tetragonal Cs1 Na2 S4 Ta1 (I-42m, #121) | PET-MAD-S 1.6 (machine-learned potential) | mean atomic volume: 30 Å3/atom
rhombohedral C3 Nb3 Ta1 (R3m, #160) | MS0 | mean atomic volume: 12 Å3/atom
tetragonal K2SO4 (potassium sulphate) (I4/mmm, #139) | HSE | mean atomic volume: 13 Å3/atom [measured: K2SO4 (Pnma): volume = 15.22 Å³/atom (100 K, diffraction)]
tetragonal Sc3 Zr1 (P4/mmm, #123) | rSCAN | mean atomic volume: 24 Å3/atom
orthorhombic Ge1 Pt3 Si2 Zr3 (Imm2, #44) | HSE | mean atomic volume: 19 Å3/atom
monoclinic Pt1 S3 Se3 Sn2 (Cm, #8), -1% biaxial strain in the (001) plane | rVV10 | theoretical direct gap Eg,dir: 1.012 eV
trigonal Ag2 Mg2 P4 Sr3 (P-3m1, #164) | r²SCAN | elastic constant C13: 28.63 GPa | elastic constant C33: 93.65 GPa | elastic constant C44: 39.63 GPa | νH: 0.219 | polycrystalline P-wave velocity: 5.256 km/s | isotropic aggregate VS: 3.151 km/s
monoclinic Ag1 Al1 S3 Zn1 (Cm, #8), on the lattice of AgZnGaS3 | GGA-PBEsol | frequency of the lowest Γ-point optical mode (negative values denote imaginary frequencies): 49.76 cm^-1
AlN (Fm-3m), -3% biaxial strain in the (110) plane, other dimensions held | DFT-LDA | energy difference ΔE with respect to the unstrained lattice: 37.22 meV per atom | half-trace of the in-plane stress tensor (compression negative): -25.68 GPa
trigonal Al1 In1 N3 Sc1 (P3m1, #156) | TASK (remark: doubtful) | harmonic mean of the directional hole effective masses: 0.706 m₀
tetragonal Au1 In2 La3 (P4/mmm, #123) | GGA-PBEsol | elastic constant C33: 74.34 GPa | elastic constant C44: 29.50 GPa | Drude plasma energy ħω_p averaged over directions: 3.848 eV | basal-plane Drude plasma energy ħω_p: 3.670 eV | ωp ∥ c: 4.181 eV | product of resistivity and electron mean free path, averaged over directions: 15.91 10⁻¹⁶ Ω m²
CuAuC8N6 (Cm) | PET-OMAD-S+D3(BJ) (machine-learned potential) (remark: doubtful: it relaxed to a cell whose proportions differ from the given one's by over 8%) | highest zone-center phonon frequency of the computed cell: 2283 cm^-1 | formation energy referenced to the Ima2 phases of CuC4N3 and AuC4N3: 35.87 meV per atom
trigonal Ca2 F6 Sr1 (P-31m, #162) | GGA-PBEsol | formation energy per atom: -3.9 eV per atom
Heusler FeCo2Ge (Fm-3m) | PBEsol+DMFT | maximum long-time d-shell magnetic moment in the paramagnetic phase: 2.573 Bohr magnetons | largest instantaneous d-electron local moment: 2.760 Bohr magnetons
trigonal Pt2 S8 Se2 Sn3 (P3m1, #156) | PET-OMat-S+D3(BJ) (machine-learned potential) | frequency of the lowest Γ-point optical mode (negative values denote imaginary frequencies): 17.86 cm^-1
monoclinic Be3 Cd2 Mg1 Se6 (C2, #5) | PET-MAD-S 1.6 (machine-learned potential) | formation energy per atom: -0.9 eV per atom
monoclinic Br2 Cl1 H1 Rb4 (P2/m, #10) | r²SCAN | frequency of the lowest Γ-point optical mode (negative values denote imaginary frequencies): 35.32 cm^-1 | relative permittivity εr (electronic contribution, averaged over directions): 2.417 | n∞ (orientational average): 1.555
orthorhombic Al1 Ga1 Nb1 Ti1 (Pmmm, #47) | HSE | frequency of the lowest Γ-point optical mode (negative values denote imaginary frequencies): 169.3 cm^-1
hexagonal B1 Se1 Ti1 Zr1 (P-6m2, #187) | MACE-MPA-0 (machine-learned potential) | frequency of the lowest Γ-point optical mode (negative values denote imaginary frequencies): 101.5 cm^-1
rhombohedral Au1 In2 Pd2 Sb1 (R-3m, #166) | GGA-PBEsol | density: 10.56 g cm⁻³ | mean nearest-neighbour distance: 2.739 Å | a-axis lattice constant: 4.384 Å | c: 21.57 Å | average Pd-site bond length (first coordination sphere): 2.663 Å
tetragonal Al1 N4 Sc2 Y1 (P4mm, #99) | HLE17 | harmonic mean of the directional hole effective masses: 0.475 m₀
NbMoNiAl (F-43m) | SOGGA11 | theoretical band gap Eg: 0.0 eV
trigonal CaRe2O8 (calcium perrhenate) (P-3m1, #164) | r2SCAN+rVV10 | harmonic mean of the directional hole effective masses: 3.090 m₀
orthorhombic ordered MoAs0.5P0.5 (Pmc21, #26) | GGA-PBEsol | bulk modulus B: 203 GPa